Calculated properties

| Compound | Symmetry | System | measured | Method | Remark | Computed VBM–CBM gap [eV] |
|---|---|---|---|---|---|---|
| Co₂Al₃ | R3̄m | (101̄1) surface, film 4.7 angstroms in thickness | - | HSE12 | - | 0.00 |
| BaTeO4 | P21/c | - | - | r2SCAN | - | 3.11 |
| Mg₃BePo₄ | P4̄3m | - | - | DD-r2SCANH | - | 2.28 |
| MgH₂OCl₂ | Pnma | (100) surface, film 4.4 angstroms in thickness | - | N12-SX | - | 6.07 |
| MgRh₂Ni | I4̄m2 | (100) surface, film 5.6 angstroms in thickness | - | HSE06 | - | 0.00 |
| Y₂Sc₆AlGaN₁₀ | C2 | - | - | GW (G₀W₀@r2SCAN) | - | 1.30 |
| TaV2Co5 | I4/mmm | (100) surface, 3.6 Å film | - | HSE06 | - | 0.00 |
| silver gallium telluride | P2₁/c | - | AgGaTe2 (chalcopyrite, I-42d): band gap 1.32 eV (direct) | HISS+SOC | - | 1.43 |
| Ga2Al3PAs4 | Imm2 | - | - | HSE06 | - | 2.08 |
| WMoS₄ | Pc | sheet, 1-layer | WMoS4 (alloy, P63/mmc): optical gap 1.87 eV (1 layer, reflectance contrast at room temperature) | GW (G₀W₀@PBEsol) | - | 2.77 |
| Na2ScSbSe2S2 | P2/m | - | - | HSE06 | - | 1.82 |
| Be₂Si₂As₃P | Pm | - | - | SOGGA11 | - | 0.16 |
| MnNiSe₂ | P3̄m1 | (101̄0) surface, film 6.3 angstroms in thickness | - | PBEsol | - | 0.00 |
| MoNi₅ | Cmmm | (100) surface, film 3.6 angstroms in thickness | - | r2SCAN | - | 0.00 |
| RhNi2Te6 | P-31m | (11-20) surface, 6.7 Å film | - | HSE06 | - | 0.00 |
| K₃ScH₅F | P1 | - | - | GW (G₀W₀@r2SCAN) | - | 6.43 |
| Ba2SiSeS4 | Cm | - | - | LDA | - | 0.99 |
| BaNCOI | Pnma | - | - | HSE06 | - | 5.65 |
| TiVFeCo | F-43m | (110) surface, 6.1 Å film | - | r2SCAN | doubtful | 0.00 |
| CaYPt₂ | Fm3̄m | - | - | r2SCAN+SOC | - | 0.00 |
| NiAl₂B₂ | P4/mbm | - | - | HSE12+SOC | - | 0.00 |
| Au₈Ag₂InSn | C2/m | - | - | r2SCAN | - | 0.00 |
| Rb₂CuTaSe₄ | Fddd | (010) surface, film 13.8 angstroms in thickness | - | HSE06 | - | 2.41 |
| TaPt | Pmma | (001) surface, 19.9 Å film | bulk TaPt (phase not stated): band gap 0 eV (a metal, no gap) | HSE06 | - | 0.00 |